Lattice constant a: calculated and measured

### stillwellite-type BaBPO5
| source | value | notes |
|---|---|---|
| expt. | 7.109 Å | hexagonal |
| HSE06 hybrid DFT | 7.134 Å | calculated |

### Ag3SI (R3)
| source | value | notes |
|---|---|---|
| expt. | 6.883 Å | diffraction |
| expt. | 6.904 Å | diffraction |
| r2SCAN meta-GGA | 6.918 Å | calculated |
| DFT (PBE) | 6.966 Å | calculated |

### LiLuF4 (I41/a)
| source | value | notes |
|---|---|---|
| expt. | 5.132 Å | scheelite type |
| expt. | 5.123 Å | single crystal |
| expt. | 5.13 Å | - |
| expt. | 5.126 Å | scheelite, single crystal |
| r²SCAN+D4 | 5.098 Å | calculated |
| HSE06 hybrid DFT | 5.138 Å | calculated |
| DFT (PBE) | 5.189 Å | calculated |
| PBE0 | 5.133 Å | calculated |
| r2SCAN meta-GGA | 5.11 Å | calculated |

### NbCoSn (F-43m)
| source | value | notes |
|---|---|---|
| expt. | 5.956 Å | - |
| expt. | 5.953 Å | polycrystal, X-ray powder diffraction |
| expt. | 5.947 Å | diffraction |
| r2SCAN meta-GGA | 5.929 Å | calculated |
| DFT (PBEsol) | 5.891 Å | calculated |

### laitakarite (Bi4Se3)
| source | value | notes |
|---|---|---|
| expt. | 4.27 Å | hexagonal axes, R-3m, single crystal, X-ray diffraction |
| r²SCAN+rVV10 | 4.275 Å | calculated |
| PBE+D3(BJ) | 4.276 Å | calculated |
| rev-vdW-DF2 | 4.302 Å | calculated |
| r²SCAN+D3(BJ) | 4.271 Å | calculated |
| r2SCAN meta-GGA | 4.281 Å | calculated |

### calcite (CaCO3)
| source | value | notes |
|---|---|---|
| expt. | 4.99 Å | trigonal |
| expt. | 4.989 Å | calcite, X-ray powder diffraction |
| DFT (PBE) | 5.054 Å | calculated |
| r2SCAN meta-GGA | 5.021 Å | calculated |
| PBE0 | 5.002 Å | calculated |
| DFT-LDA | 4.947 Å | calculated |
| HSE06 hybrid DFT | 5.003 Å | calculated |

### eta-carbide W6Ni6C
| source | value | notes |
|---|---|---|
| expt. | 10.896 Å | powder, 295 K, X-ray diffraction |
| DFT (PBE) | 10.91 Å | calculated |

### CdCl2-type NiCl2 (R-3m)
| source | value | notes |
|---|---|---|
| expt. | 3.478 Å | - |
| expt. | 3.48 Å | - |
| expt. | 3.483 Å | CdCl2 type |
| DFT (PBEsol) | 3.418 Å | calculated |
| r²SCAN-L | 3.476 Å | calculated |
| r2SCAN meta-GGA | 3.469 Å | calculated |
| HSE06 hybrid DFT | 3.493 Å | calculated |
| DFT (PBE) | 3.494 Å | calculated |

### RbAlF4 (P4/mbm)
| source | value | notes |
|---|---|---|
| expt. | 5.123 Å | diffraction |
| expt. | 5.138 Å | diffraction |
| expt. | 5.125 Å | diffraction |
| r2SCAN meta-GGA | 5.103 Å | calculated |
| DFT (PBEsol) | 5.123 Å | calculated |

### KNdS2 (R-3m)
| source | value | notes |
|---|---|---|
| expt. | 4.16 Å | NaFeO2 type |
| expt. | 4.163 Å | 301 K, diffraction |
| DFT (PBEsol) | 4.12 Å | calculated |

### Li2TiF6 (P42/mnm)
| source | value | notes |
|---|---|---|
| expt. | 4.63 Å | diffraction |
| HSE06 hybrid DFT | 4.652 Å | calculated |
| DFT (PBE) | 4.719 Å | calculated |
| DFT (PBEsol) | 4.635 Å | calculated |
| r2SCAN meta-GGA | 4.623 Å | calculated |

### Pr2NiO4 (P42/ncm)
| source | value | notes |
|---|---|---|
| expt. | 5.49 Å | diffraction |
| PBE+U | 5.573 Å | calculated |